First-principles data

PBE run on W3VS8 (Pmm2), +1.6% uniaxial strain along [100] finished: theoretical VBM–CBM gap = 0.00 eV
PBE+D3(BJ) run on alpha-quartz SiO2 (P3221) (remark: doubtful: it includes the strain energy of another functional's geometry) finished: ΔEf = -2.63 eV/atom; vs expt.: formation enthalpy -910.6 kJ/mol (298.15 K, CODATA key value)